Compound, Space group, experiment, Functional, Remark, Result
U5BC2, R-3m, -, r²SCAN, -, density 16.59 g/cm³; energy above competing phases 81 meV/atom; cohesive energy 6.31 eV/atom; states at Fermi level 1.84 per eV per atom
GaSb, -, -, r2SCAN+rVV10, -, magnetic moment 0.00 μB/atom
ZrMnP, Pnma, -, GGA-PBE, -, formation energy -1.05 eV/atom
AlBAs2, I-42d, -, HSEsol, -, calculated least direct gap 1.32 eV; density 4.45 g/cm³; energy above competing phases 141 meV/atom
Sn2BeBaS6, P1, -, r²SCAN, -, volume 24.7 Å³/atom
Fe2LaKO5, P4/mmm, -, r2SCAN+U, -, volume 13.3 Å³/atom
Eu(N3)F, P4/nmm, -, r²SCAN, the magnetic order is undecided, largest atomic moment 6.72 μB; magnetisation 1.18 T; lead of parallel spins over the best other order 0.0 meV per magnetic atom
CoFe2O4, P4122, -, HSE, -, calculated band gap 2.86 eV
Ca2SBr2, P-3m1, -, r2SCAN+rVV10, -, volume 28.1 Å³/atom
CsRuP2O8, C2/m, -, r²SCAN, -, lead of parallel spins over the best other order -66 meV per magnetic atom
Ca2BC2N2(CN), Cm, -, r2SCAN+rVV10, -, density 2.13 g/cm³; energy above competing phases 562 meV/atom; cohesive energy 5.73 eV/atom
FeLiP, P4/nmm, -, r2SCAN+rVV10, -, volume 13.8 Å³/atom
AlH3, R-3c, "optical gap = 3.72 eV (powder, UV-vis diffuse reflectance absorption edge)", HSE, -, calculated least direct gap 3.59 eV
Mn3Cu2O8, C2/m, "density = 5.23 g/cm³ (monoclinic, single crystal, directly measured density, not X-ray)", PBE+U, -, density 5.07 g/cm³; states at Fermi level 0.44 per eV per atom
β-TeO3, -, density = 5.07 g/cm³, r2SCAN+rVV10, -, density 6.42 g/cm³; energy above competing phases -75 meV/atom; cohesive energy 3.78 eV/atom
FeO2, P2/c, -, r²SCAN, -, density 5.25 g/cm³; energy above competing phases 34 meV/atom; cohesive energy 4.83 eV/atom; states at Fermi level 0.07 per eV per atom
CoFe2Mn3, P3m1, -, r²SCAN, -, volume 12.6 Å³/atom
CaCuC2O6, P2_1/c, -, r²SCAN, -, bulk modulus 91 GPa
MnFeO4H, C2/m, -, r2SCAN+rVV10, -, largest atomic moment 3.84 μB; magnetisation 0.40 T; lead of parallel spins over the best other order -72 meV per magnetic atom
GaSiI3, P2_1/m, -, r2SCAN+rVV10, -, formation energy -0.35 eV/atom
Ir3Be4B, Cmmm, -, GGA-PBE, -, calculated band gap 0.00 eV
TiUCoO6, P312, -, r2SCAN+U, -, magnetic moment 0.00 μB/atom
SrNp2O6, C2/c, -, r²SCAN, -, calculated least direct gap 0.69 eV
HgKBO3, C2/c, -, GGA-PBEsol, -, magnetic moment 0.00 μB/atom